Computed values

an optimally tuned hybrid with spin-orbit coupling gives KY(TeO3)2 in Pnma, No. 62 (on the r2SCAN structure) a calculated min. direct gap of 5.23 eV. When TlS (TlS II, α-NaFeO2 type, R-3m) is measured, the optical gap is 1.0 eV (298 K, metastable high-pressure phase, measured at ambient pressure; approximate, ±0.1 eV, optical absorption). G₀W₀@r2SCAN gives TlSe-type thallium monosulfide (on the r2SCAN+rVV10 structure) a calculated min. direct gap of 1.83 eV. r2SCAN0 predicts that orthorhombic calcium stannate has a calculated min. direct gap of 5.71 eV. Measurements on CoSb2O6 (P42/mnm) find an optical gap of 1.82 eV (powder, UV-visible spectroscopy). B3LYP predicts that trirutile cobalt antimonate has a calculated min. direct gap of 1.95 eV.